Simulation summary

At the PET-OMat-S (machine-learned potential) level, ZnPbBi2 in I-42d, tetragonal (remark: without LO-TO splitting) shows a top optical phonon of 156 cm-1.

According to PET-MAD-S 1.6 (machine-learned potential), Mg2PbSnS4 in P2/m, monoclinic (remark: without LO-TO splitting) has a top optical phonon of 273 cm-1.

At the PBEsol level, Sc4Ga2CN in P-3m1, trigonal (remark: without LO-TO splitting) shows a top optical phonon of 567 cm-1.

According to PBEsol, Li2Ga2Se3Te in C2, monoclinic (+1% biaxial strain in the (010) plane) (remark: without LO-TO splitting) has a top optical phonon of 338 cm-1.

According to r2SCAN, BiInS3 in P2_1/m, monoclinic (remark: without LO-TO splitting) has a top optical phonon of 304 cm-1.

At the PBEsol level, PtPd2In3 in P4/mmm, tetragonal (remark: without LO-TO splitting) shows a top optical phonon of 161 cm-1.

According to HSE06, Sr2N2Cl in C2/c, monoclinic (remark: without LO-TO splitting) has a top optical phonon of 1316 cm-1.

At the r2SCAN level, BaCuSn3 in I4mm, tetragonal (+0.5% biaxial strain in the (100) plane) (remark: without LO-TO splitting) shows a top optical phonon of 163 cm-1.

At the HSE06+D3 level, Ti3TeO5 in P31m, trigonal (remark: without LO-TO splitting) shows a top optical phonon of 655 cm-1.

Measurements on Bi2WO6 (orthorhombic Aurivillius, Pca21) at ambient pressure find a highest zone-centre phonon of 816 cm⁻¹ (powder, 300 K, Raman). According to r2SCAN, Bi2WO6 in Aea2 (at 2 GPa) (remark: without LO-TO splitting) has a top optical phonon of 1005 cm-1.

According to vdW-DF-cx, Cu2ZnBr4 in I-42m (remark: without LO-TO splitting) has a top optical phonon of 200 cm-1.

According to r2SCAN, Ba3AlO4F in I4/mcm, tetragonal (remark: without LO-TO splitting) has a top optical phonon of 701 cm-1.

According to PBEsol, Hf2CO in I4_1/amd, tetragonal (remark: without LO-TO splitting) has a top optical phonon of 660 cm-1.

According to PBEsol, CuRh3 in I4/mmm, tetragonal (remark: without LO-TO splitting) has a top optical phonon of 255 cm-1.

According to r2SCAN, Sc2O2S in P-3m1, trigonal (remark: without LO-TO splitting) has a top optical phonon of 521 cm-1.

According to r2SCAN+D3(BJ), Y2H2SeS3 in Pm (+1.5% uniaxial strain along [010]) (remark: without LO-TO splitting) has a top optical phonon of 2647 cm-1.

According to PBEsol, GeC in R-3m (-0.5% biaxial strain in the (0001) plane) (remark: without LO-TO splitting) has a top optical phonon of 956 cm-1.

At the PBEsol level, LiGe2H3O5 in P1, triclinic (remark: without LO-TO splitting) shows a top optical phonon of 3524 cm-1.

At the PBEsol level, PbSi3Ge4 in R3m, rhombohedral (remark: without LO-TO splitting) shows a top optical phonon of 379 cm-1.

At the HSE06 level, Pt3CuAl2 in P3m1, trigonal (remark: without LO-TO splitting) shows a top optical phonon of 399 cm-1.

At the PET-MAD-S 1.6 (machine-learned potential) level, CsRbCdSnCl6 in R3 (remark: without LO-TO splitting) shows a top optical phonon of 262 cm-1.

At the r2SCAN+D3(BJ) level, 1T-VTe2 in P-3m1, trigonal (+6.75% shear strain between [1-100] and [11-20]) (remark: without LO-TO splitting) shows a top optical phonon of 268 cm-1.

At the r2SCAN level, LiAgPb2Cl6 in R3 (remark: without LO-TO splitting) shows a top optical phonon of 226 cm-1.

At the PET-OMat-S+D3(BJ) (machine-learned potential) level, RbLiSnCl6 in P312, trigonal (-1.6% biaxial strain in the (0001) plane) (remark: without LO-TO splitting) shows a top optical phonon of 321 cm-1.

At the PET-MAD-S 1.6 (machine-learned potential) level, Sc5Ga3N8 in P4mm, tetragonal (remark: without LO-TO splitting) shows a top optical phonon of 725 cm-1.

At the EAM (force field) level, Pt3Al in Fm-3m (remark: without LO-TO splitting) shows a top optical phonon of 221 cm-1.

According to HSE06, Hg2Zn4S3Se3 in P3m1, trigonal (+2% uniaxial strain along [0001], other dimensions held) (remark: without LO-TO splitting) has a top optical phonon of 317 cm-1.

At the PBEsol level, YW2Si2C in P4/mmm, tetragonal (remark: without LO-TO splitting) shows a top optical phonon of 643 cm-1.

At the CHGNet 0.3.0 (machine-learned potential) level, Ba2AuIn3 in Cm, monoclinic (-3% biaxial strain in the (001) plane) (remark: without LO-TO splitting) shows a top optical phonon of 78 cm-1.

At the SevenNet-l3i5+D3(BJ) (machine-learned potential) level, Ca2LaRuO6 in P-1, triclinic (on the lattice of Ba2LaRuO6) (remark: doubtful: the cells may differ in a second way, such as a distortion that only some of them made, so their differences needn't come from the stated change; without LO-TO splitting) shows a top optical phonon of 595 cm-1.

In the lab, InN (F-43m) shows a highest zone-centre phonon of 457 cm⁻¹ (film, Raman scattering). According to r2SCAN, InN (remark: without LO-TO splitting) has a top optical phonon of 573 cm-1.

In experiments on unstrained HfSiO4 (I41/amd), the highest zone-centre phonon is 1022 cm⁻¹ (powder, Raman spectroscopy). According to r2SCAN, zircon-type HfSiO4 (-1% biaxial strain in the (110) plane) (remark: without LO-TO splitting) has a top optical phonon of 1041 cm-1.